Simulation summary

Crystal, Symmetry, Case, Functional, Remark, Calculated bandgap [eV], observed
zinc metavanadate, "Amm2, no. 38", -, HSE06, -, 3.4, "ZnV2O6 (C2/m): band gap 2.09 eV (powder, diffuse reflectance)"
lanthanum zinc antimonide (LaZnSb), "P6_3/mmc, no. 194", -, sX-LDA, -, 0.0, -
Mn4FePtNi4, P4mm, -, HSE06, -, 0.0, -
calcium aluminum tin oxide (CaAl2SnO6), "P-3m1, no. 164", -, HSE06+D3, -, 2.4, -
Ta-Nb-Ni-Al compound TaNbNiAl, "F-43m, no. 216", on the lattice of TaMoNiAl, PBEsol, -, 0.0, -
ScCa2TaO6, Fm-3m, -, DD-r2SCANH, -, 5.5, -
iron selenide (Fe9Se10), "P-1, no. 2", -, HSE06, -, 0.0, -
Pb5 S5 Se1 Sn1, "Pm, no. 6", +1% uniaxial strain along [100], mBJ, -, 0.8, -
Co6 Se1 Sn1 Te1, "I4mm, no. 107", no spin, HSE06, -, 0.0, -
LaSc3As4Se4, Pm, +0.75% biaxial strain in the (010) plane, evGW0@r2SCAN, -, 0.4, -
In3B2Sb5, I-4m2, -, PBEsol, -, 0.0, -
barium aluminate, "P6_322, no. 182", +1.2% biaxial strain in the (0001) plane, HSE06, -, 5.5, "BaAl2O4 (P63): optical gap 6.5 eV (roughly, at 10 K, by ultraviolet excitation spectroscopy, on a powder)"
NaCoRhF6, P312, on the lattice of AgCoRhF6, HSE06, doubtful, 3.8, -
thallium nickel aluminum fluoride (TlNiAlF6), "P312, no. 149", +2.4% biaxial strain in the (0001) plane, evGW@r2SCAN, "doubtful: the step to a band edge, which was taken from another method's bands, may not hold here", 9.6, -
hafnium tantalum chromium carbide (HfTaCr2C4), "R-3m, no. 166", -, r2SCAN, -, 0.0, -
magnesium zinc vanadium oxide (MgZnV2O6), "Amm2, no. 38", spins parallel, r2SCAN0, -, 5.2, -
Ge2SiN4, I-42d, -, evGW0@PBEsol, -, 4.5, -
La1 O6 Pt1 Sb1, "P-31m, no. 162", -, HSE06, -, 2.5, -
hafnium silver zinc fluoride (Hf2Ag2ZnF14), "C2/m, no. 12", at 7.5 GPa, EV93, -, 0.4, -
Pt3Pd2Cu, P-3m1, at 6 GPa, r2SCAN, -, 0.0, -
Ag2 Cu1 Sb1 Se4, "Pmm2, no. 25", -, MS-PBEl, -, 0.0, -
Cd1 Cu2 Se1 Sn1 Te3, "Aem2, no. 39", -, HSE06, -, 0.6, -
CdTeMoO6, P-421m, +3% uniaxial strain along [110], EV93, -, 3.2, "unstrained CdTeMoO6 (tetragonal, P-421m): band gap 3.59 eV"
Ca1 Hf1 N2 O8, "P-3, no. 147", -, LDA, -, 3.7, -